Calculated properties

- WSe₂ (tungsten selenide), two-dimensional structure: PBE computed band gap Eg 1.68 eV
- MnO₂ (manganese oxide) (Fd3̄m, #227): HSE06 (remark: not the ground state) computed band gap Eg 3.03 eV [experimental value: MnO2 (P42/mnm): band gap = 0.26 eV (powder)]
- petedunnite (ZnCaSi₂O₆), +0.75% [100]/[010] shear strain: PBE0@PBE computed band gap Eg 7.11 eV
- InGaAlP₃ (indium gallium aluminum phosphide) (Cm, #8): HSE06@PBE computed band gap Eg 2.24 eV
- ZrAlB₄ (zirconium aluminum boride) (Pmmm, #47), -1% (001) biaxial strain: r2SCAN computed band gap Eg 0.00 eV
- Al₈As₅Sb₃ (Cm, #8): HSEsol computed band gap Eg 1.34 eV
- TaInS2 (P-6m2), +1% uniaxial strain along [1-100]: PBE computed band gap Eg 0.00 eV
- Na₂SeO (P6₃mc, #186): HSE06 computed band gap Eg 0.98 eV